First-principles data

With MACE-MPA-0 (machine-learned potential), we obtain for tetragonal Ga3SbS4 [I4/mmm, No. 139] a bulk modulus B of 58 GPa.
With DFT (PBEsol), we obtain for orthorhombic ordered Hg0.4Zn0.6S0.8Se0.2 [Imm2, No. 44] a bulk modulus B of 70 GPa.
With rigid-ion Morse (force field), we obtain for normal spinel Zn2SnO4 a bulk modulus B of 159 GPa. Experimentally, it has a bulk modulus of 150 GPa (inverse cubic spinel, 300 K, high-pressure synchrotron powder XRD).
With MACE-MPA-0 (machine-learned potential), we obtain for rhombohedral LiInO2 [R-3m, No. 166] a bulk modulus B of 94 GPa.
Calculations on Mg6GaAl3O12 [Cm] with MACE-MPA-0 (machine-learned potential) yield a bulk modulus B of 152 GPa.
Calculations on bcc Fe [Im-3m, No. 229] with MACE-MPA-0 (machine-learned potential) yield a bulk modulus B of 204 GPa. When Fe (Im-3m) is measured, the bulk modulus is 173 GPa (bcc).
Calculations on rhombohedral AsI3 [R-3, No. 148] with DFT (LDA) yield a bulk modulus B of 28 GPa.
Calculations on tetragonal ordered Cs0.5K0.5Sn2Cl5 [I422, No. 97] with PET-OMAD-S (machine-learned potential) yield a bulk modulus B of 13 GPa.
With r²SCAN+D3(BJ), we obtain for zinc-blende CdS [F-43m] a bulk modulus B of 64 GPa. Experimentally, CdS (hexagonal, P63mc) has a bulk modulus of 59 GPa (293 K, polycrystal average from single-crystal data).
With PET-MAD-S 1.6 (machine-learned potential), we obtain for monoclinic NbMo5 [P2/m, No. 10] a bulk modulus B of 170 GPa.
With PET-MAD-S 1.6 (machine-learned potential), we obtain for TaNb3C4 [Pm-3m] a bulk modulus B of 222 GPa.
Calculations on monoclinic ordered Sn0.25Ge0.5Si0.25O2 [Pm, No. 6] with DFT (PBE) yield a bulk modulus B of 211 GPa.
Calculations on monoclinic Co3Al4 [Cm, No. 8] with PET-OMat-S (machine-learned potential) yield a bulk modulus B of 117 GPa.
Calculations on orthorhombic PdNi3 [Pmmm, No. 47] with MACE-MPA-0 (machine-learned potential) yield a bulk modulus B of 189 GPa.
Calculations on monoclinic BiSb3Se2Te2S2 [Cm, No. 8] with PET-OMAD-S+D3(BJ) (machine-learned potential) yield a bulk modulus B of 42 GPa.
With PET-OMAD-S (machine-learned potential), we obtain for NaW7 [P-4m2] a bulk modulus B of 258 GPa.
With MACE-MPA-0 (machine-learned potential), we obtain for tetragonal LaSiGeNbO8 [I-4m2, No. 119] a bulk modulus B of 146 GPa.
Calculations on monoclinic BiSb3Se4Te2 [Pm, No. 6] with PET-MAD-S 1.6+D3(BJ) (machine-learned potential) yield a bulk modulus B of 34 GPa.
With DFT (r2SCAN), we obtain for chalcopyrite CuAlSe2 [I-42d] a bulk modulus B of 72 GPa. Measurements on it find a bulk modulus of 84 GPa (chalcopyrite).
With PET-OMat-S (machine-learned potential), we obtain for rhombohedral Sn3Si4Ge7 [R3m, No. 160] a bulk modulus B of 55 GPa.
Calculations on wurtzite AlN with MACE-MPA-0 (machine-learned potential) yield a bulk modulus B of 176 GPa. In experiments on it, the bulk modulus is 205 GPa.
With PET-OMat-S+D3(BJ) (machine-learned potential), we obtain for monoclinic In3Se2S [Cm, No. 8] a bulk modulus B of 28 GPa.
With DFT (PBEsol), we obtain for HfZr2CN2 [P-3m1] a bulk modulus B of 258 GPa.
Calculations on spinel ZnIn2O4 with DFT (PBEsol) yield a bulk modulus B of 149 GPa.
With DFT (PBE), we obtain for rock-salt NaBr [Fm-3m, No. 225] a bulk modulus B of 19 GPa. Measurements on NaBr (Fm-3m) find a bulk modulus of 19.9 GPa (rocksalt, 293 K).
With PET-MAD-S 1.6 (machine-learned potential), we obtain for orthorhombic ordered MgGeCSe0.5S0.5 [Fmm2, No. 42] a bulk modulus B of 85 GPa.
With vdW-DF-cx, we obtain for CdI2-type MgI2 [P-3m1] a bulk modulus B of 19 GPa.
Calculations on CsKNaAlH6 [F-43m] with PBEsol+D3(BJ) yield a bulk modulus B of 31 GPa.
Calculations on tetragonal ZrSnGeSiO8 [I-4, No. 82] with MACE-MPA-0 (machine-learned potential) yield a bulk modulus B of 191 GPa.
Calculations on Rb2Sn4Cl5Br5 [Cm] with DFT (PBEsol) yield a bulk modulus B of 18 GPa.
Calculations on orthorhombic ordered CeAlGe0.5Si0.5 [Imm2, No. 44] with PET-OMat-S (machine-learned potential) yield a bulk modulus B of 75 GPa.
Calculations on Y2Sc3N5 [C2/m] with DFT (PBEsol) yield a bulk modulus B of 190 GPa.